Calculated properties

crystal, space group, system, experiment, method, remark, calculated band gap [eV]
ZnCdSi2As4, I-4, -, -, TASK, -, 1.95
zinc blende boron phosphide, -, -2% biaxial strain in the (110) plane, "unstrained BP (adamantine, F-43m): band gap 2.0 eV (300 K)", HSE06, -, 1.74
Pt2InF8, C2/m, -, -, HSE06, -, 0.00
MgTi2Cu3, P4/mmm, on the lattice of MgTi2Pd3, -, r2SCAN, -, 0.00
Ga2SeTe2, Imm2, +2% biaxial strain in the (001) plane, "unstrained Ga2SeTe2 (defect zincblende with ordered vacancy planes, F-43m): band gap 1.22 eV (optical transmission and reflectance)", LDA, -, 0.76
Si7Sn, Pmm2, on the lattice of GeSi7, -, GW (G₀W₀@HSE06), -, 0.87
CGe2Si, P3m1, -, -, HSE06, -, 0.00
Rb2SBr4, I4/mmm, -, -, evGW0@PBEsol, -, 4.47
Al2MnTe4, I-42m, +2.25% shear strain between [001] and [110], -, LDA, -, 0.64
lead tetrafluoride, I4/mmm, "+1.5% biaxial strain in the (001) plane, other dimensions held", -, rev-vdW-DF2, -, 1.93
RbScTe2, P63/mmc, +1.6% biaxial strain in the (0001) plane, -, EV93, -, 1.24
CdMg2O4Zn, P-4m2, -, -, HSE06, -, 2.93
Au2TeY2, P-6m2, -, -, r2SCAN, -, 0.00
HfSe3, P21/m, -1.5% biaxial strain in the (001) plane, unstrained HfSe3 (P21/m): band gap 1.02 eV, rVV10, -, 0.00
Ca2SSe, R-3m, +0.75% uniaxial strain along [0001], -, HSE06, -, 3.10
Be2Pb5S4Se3, R3m, -, -, HSE06, -, 0.00
PtTiY, P4/nmm, on the lattice of YScPt, -, HSE06, -, 0.00
Cr5Ga2Hf, P-4m2, -, -, HSE12s, -, 0.00
WMo3Se8, P-6m2, "+1.5% uniaxial strain along [11-20], other dimensions held", -, GFN1-xTB (tight binding), doubtful: it relaxed to a cell whose proportions differ from the given one's by over 8%, 0.86
AlAs3B3Sb, Pm, -, -, LDA+SOC, -, 0.46
Au2Ga3Y, P6/mmm, -, -, HSE06, -, 0.00
BeCdHgS3, P3m1, -, -, WC, -, 0.79
Al6GaInN8, P3m1, -, -, HISS, -, 3.03
indium(III) antimonide, Cmcm, +1.2% biaxial strain in the (010) plane, unstrained InSb (F-43m): band gap 0.16 eV, LDA, -, 0.00
Mg3O8SiZn3, C2/m, -, -, HSE06, -, 4.13
NiAlP, F-43m, -, -, AM05, -, 0.00
Si4TaZr5, P4/m, -, -, r2SCAN, -, 0.00
HfO6SnSr2, C2/m, on the lattice of Sr2TiSnO6, -, r2SCAN, -, 5.60
AlIn2N2P, P3m1, -, -, HSE06, -, 0.00
CaPdSn, P4/nmm, on the lattice of CaNiSn, -, HSE06, -, 0.00
AlIn2N4Sc, Amm2, at 15 GPa, -, HSE06, -, 2.72
aluminum monoselenide, C2/m, -, -, HSE06+D3(BJ), -, 1.99